Simulation summary

We ran DFT-HSE06 on hexagonal AcNaSbH [P-6m2] (-1% [0001] uniaxial strain) and found that its lattice parameter a is 4.850 angstrom, its unit cell dimension c is 4.581 angstrom, its crystallographic density D_x is 6.632 g/cm³, its nearest-neighbor distance averaged over all atoms is 2.546 angstrom, its shortest Sb–X distance (X in the first shell) is 2.800 angstrom and its first-shell Sb bond distance (max.) is 2.800 angstrom.
When Pd2Zn3 [R-3m] is calculated with DFT-r2SCAN, the lattice parameter a is 4.198 angstrom, the unit cell dimension c is 13.80 angstrom, the crystallographic density D_x is 9.670 g/cm³ and the nearest-neighbor distance averaged over all atoms is 2.588 angstrom.
We ran DFT-r2SCAN on orthorhombic SnCdAg2S2Se2 [Fmm2] and found that its lattice parameter a is 8.201 angstrom, its b lattice parameter is 8.413 angstrom, its unit cell dimension c is 12.16 angstrom, its crystallographic density D_x is 5.293 g/cm³ and its nearest-neighbor distance averaged over all atoms is 2.506 angstrom.
Experiment gives unstrained CuYO2 (delafossite, R-3m) a = 3.533, c = 17.136 Å. We ran DFT-PBEsol on delafossite CuYO2 [R-3m] (under biaxial strain of +2.4% in the (0001) plane) and found that its lattice parameter a is 3.596 angstrom, its unit cell dimension c is 16.67 angstrom, its crystallographic density D_x is 4.922 g/cm³, its nearest-neighbor distance averaged over all atoms is 1.926 angstrom, its shortest Cu–X distance (X in the first shell) is 1.803 angstrom and its first-shell Cu bond distance (max.) is 1.803 angstrom.
Experimentally, CN (Pnnm) has a = 3.935 Å (single crystal, synchrotron single-crystal XRD, on the paper's own axes). When CN [Pnnm] (-4.5% biaxial strain in the (010) plane) is calculated with DFT-HSE06, the lattice parameter a is 3.736 angstrom, the b lattice parameter is 5.410 angstrom, the unit cell dimension c is 2.251 angstrom, the crystallographic density D_x is 3.799 g/cm³, the nearest-neighbor distance averaged over all atoms is 1.380 angstrom and the shortest C–X distance (X in the first shell) is 1.380 angstrom.
We ran DFT-r2SCAN on tetragonal ZnCu2Au [P4/mmm] and found that its lattice parameter a is 3.799 angstrom, its unit cell dimension c is 3.753 angstrom, its crystallographic density D_x is 11.94 g/cm³ and its nearest-neighbor distance averaged over all atoms is 2.670 angstrom.
We ran DFT-r2SCAN on tetragonal Al2AgTa [P4/mmm] and found that its lattice parameter a is 2.843 angstrom, its unit cell dimension c is 8.107 angstrom, its crystallographic density D_x is 8.690 g/cm³ and its nearest-neighbor distance averaged over all atoms is 2.843 angstrom.
When ZrTiSe4 [C2/m] is calculated with r2SCAN+rVV10, the lattice parameter a is 13.79 angstrom, the b lattice parameter is 3.675 angstrom, the unit cell dimension c is 6.368 angstrom, the crystallographic density D_x is 5.269 g/cm³, the nearest-neighbor distance averaged over all atoms is 2.592 angstrom and the conventional unit cell angle β is 117.3 degrees.
We ran r2SCAN+rVV10 on monoclinic PtSBr2 [P21/m] (under biaxial strain of +2% in the (100) plane) and found that its lattice parameter a is 7.424 angstrom, its b lattice parameter is 3.562 angstrom, its unit cell dimension c is 7.772 angstrom, its crystallographic density D_x is 6.388 g/cm³, its nearest-neighbor distance averaged over all atoms is 2.346 angstrom and its shortest Pt–X distance (X in the first shell) is 2.309 angstrom.
We ran DFT-r2SCAN on monoclinic La6As2SbBi3 [C2/m] (at 3 GPa) and found that its lattice parameter a is 19.70 angstrom, its b lattice parameter is 4.507 angstrom, its unit cell dimension c is 9.055 angstrom, its crystallographic density D_x is 7.359 g/cm³, its nearest-neighbor distance averaged over all atoms is 3.134 angstrom and its shortest La–X distance (X in the first shell) is 3.082 angstrom.
When GeSiC2 [R3m] is calculated with DFT-r2SCAN, the lattice parameter a is 3.153 angstrom, the unit cell dimension c is 16.17 angstrom, the crystallographic density D_x is 4.463 g/cm³, the nearest-neighbor distance averaged over all atoms is 1.774 angstrom, the shortest Ge–X distance (X in the first shell) is 1.967 angstrom and the first-shell Ge bond distance (max.) is 1.967 angstrom.
We ran DFT-r2SCAN on YCo [P21/m] and found that its lattice parameter a is 4.132 angstrom, its b lattice parameter is 3.866 angstrom, its unit cell dimension c is 5.441 angstrom, its crystallographic density D_x is 6.105 g/cm³, its nearest-neighbor distance averaged over all atoms is 2.527 angstrom and its average distance d_avg from Y to the 7 nearest atoms is 2.958 angstrom.
We ran DFT-r2SCAN on orthorhombic Zn2Cd2S3Se [Cmm2] (+3.6% [010] uniaxial strain) and found that its lattice parameter a is 7.990 angstrom, its b lattice parameter is 8.323 angstrom, its unit cell dimension c is 5.624 angstrom, its crystallographic density D_x is 4.713 g/cm³, its nearest-neighbor distance averaged over all atoms is 2.427 angstrom and its shortest Zn–X distance (X in the first shell) is 2.366 angstrom.
We ran DFT-r2SCAN on MgGa2Al2 [I4/mmm] and found that its lattice parameter a is 4.105 angstrom, its unit cell dimension c is 11.03 angstrom, its crystallographic density D_x is 3.890 g/cm³ and its nearest-neighbor distance averaged over all atoms is 2.616 angstrom.
We ran DFT-r2SCAN on tetragonal RhCo4 [I4/m] (under biaxial strain of +1% in the (001) plane) and found that its lattice parameter a is 5.765 angstrom, its unit cell dimension c is 3.526 angstrom, its crystallographic density D_x is 9.597 g/cm³, its nearest-neighbor distance averaged over all atoms is 2.515 angstrom, its shortest Rh–X distance (X in the first shell) is 2.557 angstrom and its first-shell Rh bond distance (max.) is 2.569 angstrom.
When tetragonal BSi2As [I-42d] (under biaxial strain of +1.5% in the (001) plane) is calculated with DFT-HSE06, the lattice parameter a is 5.147 angstrom, the unit cell dimension c is 9.924 angstrom, the crystallographic density D_x is 3.585 g/cm³, the nearest-neighbor distance averaged over all atoms is 2.126 angstrom, the shortest As–X distance (X in the first shell) is 2.401 angstrom and the first-shell As bond distance (max.) is 2.401 angstrom.
Measurements on unstrained SrTe (rock-salt, Fm-3m) find a density of 4.83 g/cm³. When hexagonal SrTe [P63/mmc] (-2.4% [11-20] uniaxial strain) is calculated with DFT-r2SCAN, the lattice parameter a is 4.668 angstrom, the unit cell dimension c is 8.146 angstrom, the crystallographic density D_x is 4.729 g/cm³, the nearest-neighbor distance averaged over all atoms is 3.355 angstrom, the shortest Te–X distance (X in the first shell) is 3.355 angstrom and the first-shell Te bond distance (max.) is 3.372 angstrom.
When orthorhombic W3Nb [Immm] (at 6 GPa) is calculated with DFT-r2SCAN, the lattice parameter a is 3.172 angstrom, the b lattice parameter is 4.490 angstrom, the unit cell dimension c is 8.990 angstrom, the crystallographic density D_x is 16.72 g/cm³, the nearest-neighbor distance averaged over all atoms is 2.736 angstrom and the shortest W–X distance (X in the first shell) is 2.732 angstrom.
We ran DFT-r2SCAN on tetragonal Ni2HfSi2 [I4/mmm] and found that its lattice parameter a is 3.722 angstrom, its unit cell dimension c is 9.607 angstrom, its crystallographic density D_x is 8.784 g/cm³ and its nearest-neighbor distance averaged over all atoms is 2.370 angstrom.
We ran DFT-r2SCAN on rhombohedral ThSrCl6 [R-3] and found that its lattice parameter a is 6.824 angstrom, its unit cell dimension c is 19.51 angstrom, its crystallographic density D_x is 3.371 g/cm³, its nearest-neighbor distance averaged over all atoms is 2.722 angstrom, its shortest Cl–X distance (X in the first shell) is 2.696 angstrom and its first-shell Cl bond distance (max.) is 2.907 angstrom.
When tetragonal PdCa2H4 [I4/mmm] is calculated with DFT-r2SCAN, the lattice parameter a is 3.552 angstrom, the unit cell dimension c is 13.81 angstrom, the crystallographic density D_x is 3.634 g/cm³ and the nearest-neighbor distance averaged over all atoms is 1.990 angstrom.
We ran DFT-r2SCAN on tetragonal AuPt2Cd3 [P4/mmm] and found that its lattice parameter a is 3.003 angstrom, its unit cell dimension c is 11.70 angstrom, its crystallographic density D_x is 14.54 g/cm³, its nearest-neighbor distance averaged over all atoms is 2.858 angstrom and its average distance d_avg from Cd to the 12 nearest atoms is 2.924 angstrom.
When cubic Li4HF3 [Pm-3m] is calculated with DFT-r2SCAN, the lattice parameter a is 3.998 angstrom, the crystallographic density D_x is 2.228 g/cm³, the nearest-neighbor distance averaged over all atoms is 1.999 angstrom, the shortest Li–X distance (X in the first shell) is 1.999 angstrom and the first-shell Li bond distance (max.) is 1.999 angstrom.
We ran HSE06+D3 on trigonal TiAs2O6F2 [P-3] and found that its lattice parameter a is 5.201 angstrom, its unit cell dimension c is 6.694 angstrom, its crystallographic density D_x is 3.512 g/cm³, its nearest-neighbor distance averaged over all atoms is 1.694 angstrom and its average distance from F to the nearest atom is 1.696 angstrom.